Formula, Symmetry, Case, experiment, Method, Result
Fe9Al13Ge2, "P2/m, no. 10", -, -, "PBEsol+DMFT at 600 K with a fixed double counting, paramagnetic", "PM-state E_gap (DMFT) 0.0 eV; DMFT quasiparticle mass enhancement m*/mb 1.31; electronic specific heat coefficient γ per formula unit from dynamical mean-field theory 15.3 mJ/(mol K²); largest equal-time local moment ⟨m_z²⟩^(1/2) from dynamical mean-field theory (DMFT) 1.66 μ_B; maximum persistent local moment μ_loc (one Cartesian component, paramagnetic DMFT) 0.19 μ_B"
TiNb3Te2Se4, "C2221, no. 20", "double counting: fixed, kelvin: 600", -, "PBEsol+DMFT at 600 K with a fixed double counting, paramagnetic", "PM-state E_gap (DMFT) 0.0 eV; DMFT quasiparticle mass enhancement m*/mb 2.80; electronic specific heat coefficient γ per formula unit from dynamical mean-field theory 108.6 mJ/(mol K²); maximum persistent local moment μ_loc (one Cartesian component, paramagnetic DMFT) 1.10 μ_B; largest equal-time local moment ⟨m_z²⟩^(1/2) from dynamical mean-field theory (DMFT) 1.73 μ_B"
Li8LuScTi4Te13, P3m1, -, -, "r2SCAN+DMFT at 600 K with a fixed double counting, paramagnetic", "PM-state E_gap (DMFT) 0.0 eV; largest equal-time local moment ⟨m_z²⟩^(1/2) from dynamical mean-field theory (DMFT) 1.78 μ_B; maximum persistent local moment μ_loc (one Cartesian component, paramagnetic DMFT) 1.16 μ_B"
FeNiPd2As2, "P-4m2, no. 115", -, -, "PBEsol+DMFT at 600 K with a fixed double counting, paramagnetic", "PM-state E_gap (DMFT) 0.0 eV; DMFT quasiparticle mass enhancement m*/mb 1.25; electronic specific heat coefficient γ per formula unit from dynamical mean-field theory 3.4 mJ/(mol K²); largest equal-time local moment ⟨m_z²⟩^(1/2) from dynamical mean-field theory (DMFT) 1.79 μ_B; maximum persistent local moment μ_loc (one Cartesian component, paramagnetic DMFT) 0.20 μ_B"
Y6Fe3Ni, "P-6m2, no. 187", "double counting: fixed, bands: pbesol, kelvin: 600", -, "PBEsol+DMFT at 600 K with a fixed double counting, paramagnetic", "PM-state E_gap (DMFT) 0.0 eV; DMFT quasiparticle mass enhancement m*/mb 1.60; electronic specific heat coefficient γ per formula unit from dynamical mean-field theory 87.3 mJ/(mol K²); maximum persistent local moment μ_loc (one Cartesian component, paramagnetic DMFT) 1.30 μ_B; largest equal-time local moment ⟨m_z²⟩^(1/2) from dynamical mean-field theory (DMFT) 2.10 μ_B"
VCo3Be2, "P-3m1, no. 164", "double counting: fixed, bands: r2scan, kelvin: 600", -, "r2SCAN+DMFT at 600 K with a fixed double counting, paramagnetic", "PM-state E_gap (DMFT) 0.0 eV; DMFT quasiparticle mass enhancement m*/mb 1.26; electronic specific heat coefficient γ per formula unit from dynamical mean-field theory 3.3 mJ/(mol K²); maximum persistent local moment μ_loc (one Cartesian component, paramagnetic DMFT) 0.06 μ_B; largest equal-time local moment ⟨m_z²⟩^(1/2) from dynamical mean-field theory (DMFT) 1.75 μ_B"
KBa3Sr4Ta2V6O24, "R-3m, no. 166", "double counting: following, bands: r2scan, kelvin: 600", -, "r2SCAN+DMFT at 600 K, paramagnetic", "PM-state E_gap (DMFT) 0.0 eV; maximum persistent local moment μ_loc (one Cartesian component, paramagnetic DMFT) 0.72 μ_B; largest equal-time local moment ⟨m_z²⟩^(1/2) from dynamical mean-field theory (DMFT) 1.62 μ_B"
Li4ZnTi8V4N17, I4/m, "double counting: fixed, bands: r2scan, kelvin: 600", -, "r2SCAN+DMFT at 600 K with a fixed double counting, paramagnetic", "PM-state E_gap (DMFT) 0.0 eV; DMFT quasiparticle mass enhancement m*/mb 1.25; electronic specific heat coefficient γ per formula unit from dynamical mean-field theory 20.4 mJ/(mol K²); maximum persistent local moment μ_loc (one Cartesian component, paramagnetic DMFT) 0.23 μ_B; largest equal-time local moment ⟨m_z²⟩^(1/2) from dynamical mean-field theory (DMFT) 1.67 μ_B"
Ti8C2N3, C2/m, -, -, "PBEsol+DMFT at 600 K with a fixed double counting, paramagnetic", "PM-state E_gap (DMFT) 0.0 eV; DMFT quasiparticle mass enhancement m*/mb 1.20; electronic specific heat coefficient γ per formula unit from dynamical mean-field theory 18.6 mJ/(mol K²); largest equal-time local moment ⟨m_z²⟩^(1/2) from dynamical mean-field theory (DMFT) 1.55 μ_B; maximum persistent local moment μ_loc (one Cartesian component, paramagnetic DMFT) 0.10 μ_B"
CoNbTe2, "P21/c, no. 14", "double counting: fixed, bands: r2scan, kelvin: 600", -, "r2SCAN+DMFT at 600 K with a fixed double counting, paramagnetic", "PM-state E_gap (DMFT) 0.0 eV; DMFT quasiparticle mass enhancement m*/mb 1.42; electronic specific heat coefficient γ per formula unit from dynamical mean-field theory 11.8 mJ/(mol K²); maximum persistent local moment μ_loc (one Cartesian component, paramagnetic DMFT) 0.33 μ_B; largest equal-time local moment ⟨m_z²⟩^(1/2) from dynamical mean-field theory (DMFT) 1.73 μ_B"
V4MoS8, Cm, "double counting: fixed, kelvin: 600", -, "PBEsol+DMFT at 600 K with a fixed double counting, paramagnetic", PM-state E_gap (DMFT) 0.0 eV; DMFT quasiparticle mass enhancement m*/mb 1.80; electronic specific heat coefficient γ per formula unit from dynamical mean-field theory 23.3 mJ/(mol K²); DMFT local moment m_loc on long timescales 2.10 μ_B; DMFT instantaneous local magnetic moment 2.49 μ_B
Ba3Sc2V2As2O5, "I4/mmm, no. 139", "u: 4.8, double counting: following, bands: pbesol, kelvin: 600", -, "PBEsol+DMFT at 600 K with U = 4.8 eV, paramagnetic", "PM-state E_gap (DMFT) 0.0 eV; maximum persistent local moment μ_loc (one Cartesian component, paramagnetic DMFT) 1.57 μ_B; largest equal-time local moment ⟨m_z²⟩^(1/2) from dynamical mean-field theory (DMFT) 2.36 μ_B"
VAs, Cmcm, "double counting: fixed, kelvin: 600", "VAs (Pnma): band gap = 0 eV (metallic, no gap)", "PBEsol+DMFT at 600 K with a fixed double counting, paramagnetic", "PM-state E_gap (DMFT) 0.0 eV; DMFT quasiparticle mass enhancement m*/mb 2.20; electronic specific heat coefficient γ per formula unit from dynamical mean-field theory 12.1 mJ/(mol K²); maximum persistent local moment μ_loc (one Cartesian component, paramagnetic DMFT) 0.90 μ_B; largest equal-time local moment ⟨m_z²⟩^(1/2) from dynamical mean-field theory (DMFT) 2.09 μ_B"
MoMn, "Fd-3m, no. 227", "double counting: fixed, bands: r2scan, kelvin: 600", -, "r2SCAN+DMFT at 600 K with a fixed double counting, paramagnetic", "PM-state E_gap (DMFT) 0.0 eV; maximum persistent local moment μ_loc (one Cartesian component, paramagnetic DMFT) 1.17 μ_B; largest equal-time local moment ⟨m_z²⟩^(1/2) from dynamical mean-field theory (DMFT) 2.29 μ_B"
MgTi4Mn2, "I4/mmm, no. 139", "j: 0.57, double counting: fixed, bands: r2scan, kelvin: 600", -, "r2SCAN+DMFT at 600 K with J = 0.57 eV and a fixed double counting, paramagnetic", "PM-state E_gap (DMFT) 0.0 eV; maximum persistent local moment μ_loc (one Cartesian component, paramagnetic DMFT) 1.07 μ_B; largest equal-time local moment ⟨m_z²⟩^(1/2) from dynamical mean-field theory (DMFT) 2.16 μ_B"
ScCoPdSn, "P4/nmm, no. 129", "double counting: fixed, bands: pbesol, kelvin: 600", -, "PBEsol+DMFT at 600 K with a fixed double counting, paramagnetic", "PM-state E_gap (DMFT) 0.0 eV; DMFT quasiparticle mass enhancement m*/mb 2.19; electronic specific heat coefficient γ per formula unit from dynamical mean-field theory 20.2 mJ/(mol K²); maximum persistent local moment μ_loc (one Cartesian component, paramagnetic DMFT) 0.73 μ_B; largest equal-time local moment ⟨m_z²⟩^(1/2) from dynamical mean-field theory (DMFT) 1.50 μ_B"